BaCuZn2 (R3m, rhombohedral)
functional: DFT-PBEsol
cell volume per atom: 23 Å3/atom

Cl6GaInMn (P312, trigonal), non-spin-polarized
functional: mBEEF
cell volume per atom: 27 Å3/atom

Sb2O3 (P21/m)
functional: rev-vdW-DF2
cell volume per atom: 17 Å3/atom
experiment: Sb2O3 (Fd-3m): volume = 17.34 Å³/atom (diffraction)

Na2ZnBr4 (Cmmm)
functional: DFT-PBEsol
cell volume per atom: 28 Å3/atom
experiment: Na2ZnBr4 (Pnma): volume = 29.81 Å³/atom (diffraction)